Computed values

At the GAM level, T′-type La326 (+2.4% equibiaxial strain in (001), other strain components zero) shows a density of states within about 0.4 eV of the Fermi energy of 0.747 states/eV per atom.
According to vdW-DF-C09, Ir3CuAl4 (space group I4/mmm) (I4/mmm-type order, 42% pairs of dissimilar atoms) has a density of states within about 0.4 eV of the Fermi energy of 0.277 states/eV per atom.
According to PBEsol, Pd3Te8 (space group R-3) (+2.4% axial strain along [0001] at fixed cross-section) has a density of states within about 0.4 eV of the Fermi energy of 0.519 states/eV per atom, a strain energy per atom of 5.722 meV atom⁻¹ and a uniaxial stress (tension positive) of 2.897 GPa.
According to LDA, ScGe3BiTe6 (space group R3m) (remark: doubtful: the average over energy may be far from the value at the Fermi level itself, and can even change the other way) has a density of states within about 0.4 eV of the Fermi energy of 0.335 states/eV per atom.
At the rVV10 level, Mn2FePd9 (space group P-3m1) (lattice fixed to that of Mn2FeNi9) shows a density of states within about 0.4 eV of the Fermi energy of 0.883 states/eV per atom, a spin polarization near the Fermi level of 16.76 % and a highest spin magnetic moment among all atomic sites of 3.219 μB.
At the HSE06 level, In4Al2NSb5 (space group Pm) shows a density of states within about 0.4 eV of the Fermi energy of 0.101 states/eV per atom.
According to HSE06, CuRh5Al9 (space group R3) has a density of states within about 0.4 eV of the Fermi energy of 0.341 states/eV per atom.
At the PBEsol level, LaCe2Sn3Bi6 (space group C2/m) shows a density of states within about 0.4 eV of the Fermi energy of 1.652 states/eV per atom.
According to PBEsol, TaNb2Ni2Al7 (space group Cm) (+1.5% [010] uniaxial strain) has a density of states within about 0.4 eV of the Fermi energy of 0.622 states/eV per atom, a strain energy per atom of 2.469 meV atom⁻¹ and a uniaxial stress (tension positive) of 3.627 GPa.
According to HSE06, Sr3MnBi2O9 (space group P-3m1) has a density of states within about 0.4 eV of the Fermi energy of 0.070 states/eV per atom, a spin polarization near the Fermi level of 10.20 % and a highest spin magnetic moment among all atomic sites of 3.096 μB.
According to optPBE-vdW, Sn4S2Se5Te (space group P3m1) has a density of states within about 0.4 eV of the Fermi energy of 0.195 states/eV per atom.
According to SCAN+rVV10, Sr2YO3 (space group P-3m1) (P-3m1 order with 17% unlike pairs) has a density of states within about 0.4 eV of the Fermi energy of 0.188 states/eV per atom.
At the PBEsol level, Sr2HfH8 (space group C2/m) shows a density of states within about 0.4 eV of the Fermi energy of 0.141 states/eV per atom.
According to rev-vdW-DF2+SOC, Mo3VS8 (space group P-6m2) (3 GPa) has a density of states within about 0.4 eV of the Fermi energy of 0.195 states/eV per atom, a highest spin magnetic moment among all atomic sites of 0.471 μB and a largest single-atom μ_orb (magnitude) of 0.000 μB.
At the r2SCAN level, CoAuCuBi3 (space group P-3m1) (-2.4% equibiaxial strain in (11-20), other strain components zero) shows a density of states within about 0.4 eV of the Fermi energy of 0.561 states/eV per atom, a strain energy per atom of 16.95 meV atom⁻¹ and an average in-plane stress (σ_xx + σ_yy)/2 (tensile > 0) of -5.351 GPa.
According to r2SCAN, Nb3Ru4Ge4 (space group Immm) has a density of states within about 0.4 eV of the Fermi energy of 0.645 states/eV per atom.
At the PBEsol level, Cd7Se6Te (space group C2/m) shows a density of states within about 0.4 eV of the Fermi energy of 0.263 states/eV per atom.
At the PBEsol level, Fe5PtPdNi (space group Immm) shows a density of states within about 0.4 eV of the Fermi energy of 1.018 states/eV per atom, a spin polarization near the Fermi level of -35.79 %, a highest spin magnetic moment among all atomic sites of 2.682 μB and a total-energy difference E − E(ordered Amm2) of 0.125 meV atom⁻¹.
When unstrained Mn2Ga5 (P4/mbm) is measured, the ordered moment is 1.777 μB (for Mn, neutron diffraction). At the PBEsol level, Mn2Ga5 (space group P4/mbm) (-4.5% equibiaxial strain in (001)) shows a density of states within about 0.4 eV of the Fermi energy of 0.495 states/eV per atom, a spin polarization near the Fermi level of -25.82 %, a highest spin magnetic moment among all atomic sites of 1.947 μB, a strain energy per atom of 59.78 meV atom⁻¹ and an average in-plane stress (σ_xx + σ_yy)/2 (tensile > 0) of -16.23 GPa.
At the HSE06 level, ZrRuSi (space group Pnma) (+1.2% [001] uniaxial strain) shows a density of states within about 0.4 eV of the Fermi energy of 0.249 states/eV per atom.
At the BEEF-vdW level, NiCu6Al7 (space group P2/m) (remark: doubtful) shows a density of states within about 0.4 eV of the Fermi energy of 0.252 states/eV per atom.
At the rMS-RPBEl level, TiTa2Mo (space group P4/mmm) shows a density of states within about 0.4 eV of the Fermi energy of 1.268 states/eV per atom.
According to LDA, Cu2ZnGaTe4 (space group Fmm2) has a density of states within about 0.4 eV of the Fermi energy of 0.420 states/eV per atom.
At the optB88-vdW level, Pt2PbSn (space group Fdd2) shows a density of states within about 0.4 eV of the Fermi energy of 0.428 states/eV per atom.
At the PBEsol level, LaCe2Fe3Ge9 (space group Fmm2) (+0.5% equibiaxial strain in (001)) shows a density of states within about 0.4 eV of the Fermi energy of 1.386 states/eV per atom, a strain energy per atom of 0.590 meV atom⁻¹ and an average in-plane stress (σ_xx + σ_yy)/2 (tensile > 0) of 0.977 GPa.
At the HSE12s level, MnFe4Pt3Pd4 (space group Pmmm) ([100]–[010] shear strain: +1.5%) (remark: not the ground state) shows a density of states within about 0.4 eV of the Fermi energy of 0.319 states/eV per atom, a spin polarization near the Fermi level of -27.44 % and a highest spin magnetic moment among all atomic sites of 4.409 μB.
According to PBEsol, plutonium hexaboride (space group P4/mmm) has a density of states within about 0.4 eV of the Fermi energy of 0.738 states/eV per atom, a highest spin magnetic moment among all atomic sites of 4.935 μB, an arithmetic mean of the Voigt and Reuss shear moduli of 101.4 GPa, a VRH-averaged elastic modulus E of 255.3 GPa, a single-crystal elastic constant C11 of 493.0 GPa and a single-crystal elastic constant C12 of 20.69 GPa.
According to PBEsol, Ta4V2FeCo (space group P4/mmm) has a density of states within about 0.4 eV of the Fermi energy of 0.904 states/eV per atom, a spin polarization near the Fermi level of 3.97 % and a highest spin magnetic moment among all atomic sites of 0.573 μB.
At the r2SCAN level, Co2PtSiGe (space group Amm2) (at 6 GPa) shows a density of states within about 0.4 eV of the Fermi energy of 0.462 states/eV per atom and a highest spin magnetic moment among all atomic sites of 1.365 μB.
According to PBEsol, InB6N4As3 (space group Imm2) (-0.8% equibiaxial strain in (010)) has a density of states within about 0.4 eV of the Fermi energy of 0.085 states/eV per atom, a strain energy per atom of 1.969 meV atom⁻¹ and an average in-plane stress (σ_xx + σ_yy)/2 (tensile > 0) of -3.779 GPa.
According to MS1, Pt4S3Se3Te2 (space group Cm) (+5.4% shear strain between [100] and [010]) has a density of states within about 0.4 eV of the Fermi energy of 0.289 states/eV per atom.
At the LDA level, Y3Co7Pt2 (space group R-3m) shows a density of states within about 0.4 eV of the Fermi energy of 1.314 states/eV per atom, a spin polarization near the Fermi level of -44.99 % and a highest spin magnetic moment among all atomic sites of 1.120 μB.